{"formula": "GeHfSiO6", "sg": "P2, monoclinic", "xc": "SevenNet-l3i5 (machine-learned potential)", "enthalpy of formation [eV/atom]": -2.6}
{"formula": "ordered W0.5Mo0.5SeTe", "sg": "Imm2, orthorhombic", "xc": "PBE+D3(BJ)", "a-axis length [Å]": 3.389, "length of lattice vector b [Å]": 26.75, "lattice parameter c [Å]": 5.843}
{"formula": "BaPb3(0001) surface", "sg": "R-3m, rhombohedral", "case": "d_slab = 5.7 Å", "xc": "DFT (PBE)", "density of states N(E) averaged over approximately E_F ± 0.2 eV [states/eV per atom]": 0.441}
{"formula": "In3AsP2", "sg": "Cmc21, orthorhombic", "xc": "PET-OMAD-S (machine-learned potential)", "Hill shear modulus [GPa]": 27.96, "E_Hill [GPa]": 72.68, "highest phonon frequency at q = 0 for the cell used in the calculation [1/cm]": 323.2, "Poisson's ratio ν_H in the Hill approximation": 0.300, "H_V (empirical estimate) [GPa]": 4.222, "polycrystalline longitudinal sound velocity [km/s]": 4.396}
{"formula": "AlBN2(11-20) surface", "sg": "P3m1, trigonal", "case": "d_slab = 10.0 Å", "xc": "WC", "E_vac − E_CBM [eV]": 2.3}
{"formula": "lonsdaleite germanium(0001) surface", "case": "H-passivated thin film, t = 6.6 Å", "xc": "HSE03", "theoretical direct band gap [eV]": 1.099}
{"formula": "BeZn2S2Se", "sg": "Imm2, orthorhombic", "xc": "DFT (r2SCAN)", "theoretical direct band gap [eV]": 3.194}
{"formula": "ordered Zr0.5Ti0.5S3", "case": "free-standing 2D crystal", "xc": "DFT (r2SCAN)", "theoretical band gap [eV]": 0.9}
{"formula": "C40 niobium disilicide(0001) surface", "case": "d_slab = 4.4 Å", "xc": "DFT (PBE)", "E_vac − E_F [eV]": 4.4, "experimental value": "NbSi2 (P6222): work function = 4.34 eV"}
{"formula": "GeSi2N4", "sg": "P21/m, monoclinic", "xc": "PBE0@PBE", "theoretical band gap [eV]": 5.7}
{"formula": "zirconium silicon sulfide (ZrSiS)", "sg": "P4/nmm, tetragonal", "case": "(100)-oriented surface, d_slab = 12.4 Å", "xc": "DFT (r2SCAN)", "E_surf [J/m²]": 1.7}
{"formula": "TiRhCoAl(110) surface", "sg": "P4mm, tetragonal", "case": "d_slab = 6.4 Å", "xc": "DFT (r2SCAN)", "theoretical band gap [eV]": 0.0}
{"formula": "InAlS3", "sg": "R3c", "case": "neutral H interstitial, 30-atom cell, from the pure elements", "xc": "DFT (PBEsol)", "remark": "doubtful: it includes the strain energy of another functional's geometry", "formation enthalpy [eV]": 1.3}
{"formula": "CdI2-type magnesium iodide", "case": "free-standing 2D crystal, number of layers: 2", "xc": "HSE06@PBE", "E_vac − E_CBM [eV]": 2.4}
{"formula": "wurtzite indium(III) antimonide(10-10) surface", "sg": "P63mc, hexagonal", "case": "d_slab = 4.0 Å", "xc": "hybrid DFT (HSE06)", "E_vac − E_CBM [eV]": 3.4, "experimental value": "InSb (F-43m): electron affinity = 4.59 eV"}
{"formula": "Ge3Si3N8", "sg": "Imm2", "case": "In substituting for Si (6-fold site), 1 in 6", "xc": "DFT (PBEsol)", "a-axis length [Å]": 5.723, "length of lattice vector b [Å]": 5.736, "lattice parameter c [Å]": 8.119, "mean dopant-site bond length (CN = 6) [Å]": 2.140, "lattice volume change on a per-atom basis [%]": 4.566}
{"formula": "ordered Ga0.5Al0.5Bi", "sg": "P-4m2, tetragonal", "case": "tin dopant on a gallium site, site fraction 1/8", "xc": "PET-MAD-S 1.6 (machine-learned potential)", "substitution energy [eV]": 0.3}
{"formula": "NiTiO2Br2", "sg": "Pmm2", "xc": "rev-vdW-DF2", "a-axis length [Å]": 3.377, "length of lattice vector b [Å]": 3.848, "lattice parameter c [Å]": 8.169, "mass density [g/cm³]": 4.667, "average nearest-neighbor distance [Å]": 2.144, "mean interlayer distance [Å]": 8.169}
{"formula": "Ta2NbP3(10-10) surface", "sg": "P-62m, hexagonal", "case": "d_slab = 4.9 Å", "xc": "DFT (PBEsol)", "E_vac − E_F [eV]": 4.4}
{"formula": "Mg2CuAuSn2", "sg": "P-4m2, tetragonal", "xc": "PBE+D3(BJ)", "density of states N(E) averaged over approximately E_F ± 0.4 eV [states/eV per atom]": 0.342}
{"formula": "HfNi2Si2(100) surface", "sg": "I4/mmm, tetragonal", "case": "d_slab = 7.5 Å", "xc": "DFT (PBE)", "average nearest-neighbor distance [Å]": 2.360, "distance between the top and bottom atomic planes of the slab [Å]": 6.075, "minimum interatomic distance [Å]": 2.233}
{"formula": "MnFe", "case": "film, in (101) orientation,, approx. thickness: 8 Å, orientation: {111} (parent cubic basis), substitution: Pt for outermost Mn", "xc": "PW91", "remark": "doubtful", "DOS spin polarization near E_F [%]": -5.54, "largest local magnetic moment (spin contribution) [μB]": 1.659}
{"formula": "InAlO3", "sg": "Cm, monoclinic", "xc": "DFT (r2SCAN)", "remark": "doubtful: it includes the strain energy of another functional's geometry", "enthalpy of formation [eV/atom]": -2.4}
{"formula": "Sb2SSeTe", "sg": "R3m, rhombohedral", "case": "free-standing 2D crystal, 1L", "xc": "r2SCAN+D3(BJ)", "cleavage energy [J/m²]": 0.3}
{"formula": "Ca6N2SbAs", "sg": "Fm-3m, cubic", "xc": "DFT (r2SCAN)", "hole effective mass (harmonic mean over directions) [m₀]": 0.229, "formation energy referenced to the Pm-3m phases of Ca3NSb and Ca3NAs [meV/atom]": 5.175}
{"formula": "indium monoselenide (InSe)", "sg": "R3m, rhombohedral", "case": "free-standing 2D crystal, number of layers: 3", "xc": "hybrid DFT (HSE06)", "E_vac − E_VBM [eV]": 5.9}
{"formula": "Ga5AlP3As3", "sg": "P1, triclinic", "xc": "HSE03", "theoretical largest gap near E_F [eV]": 1.790, "theoretical energy gap between occupied and unoccupied states [eV]": 1.790}
{"formula": "wurtzite zinc(II) oxide(10-10) surface", "sg": "P63mc, hexagonal", "case": "d_slab = 5.7 Å", "xc": "DFT (PBE)", "E_vac − E_CBM [eV]": 4.5, "experimental value": "electron affinity = 4.6 eV (single crystal, (10-10) face, sputtered and annealed, extrapolated to time zero after annealing, ARUPS)"}
{"formula": "Nb3WSi8", "sg": "Immm, orthorhombic", "xc": "DFT (PBE)", "mean atomic volume [Å^3/atom]": 15}
{"formula": "iron (Fe)", "sg": "Fm-3m, cubic", "xc": "WC", "remark": "doubtful", "density of states N(E) averaged over approximately E_F ± 0.4 eV [states/eV per atom]": 1.594}
{"formula": "TiTaSiGe(010) surface", "sg": "Cm, monoclinic", "case": "d_slab = 3.6 Å", "xc": "DFT (PBEsol)", "E_vac − E_F [eV]": 3.9}
{"formula": "ordered Ga0.5Al0.5As", "sg": "P3m1, trigonal", "xc": "DFT (PBEsol)", "a-axis length [Å]": 3.999, "lattice parameter c [Å]": 19.77}